Computed values

We ran r2SCAN+D3(BJ) on C$_{10}$H$_8$Cl$_2$F$_2$N$_2$Pt (P$\bar{1}$, #2) (at 1.5 GPa) and found that its atomic volume is 11 Å³/atom. As measured, C10H8Cl2F2N2Pt (P-1) at ambient pressure has a volume of 11.95 Å³/atom (150 K, diffraction).
We ran r2SCAN on ordered Nb$_{0.5}$Ta$_{1.5}$C (C2/m, #12) (-1.5% isotropic strain within the (001) plane) and found that its atomic volume is 14 Å³/atom.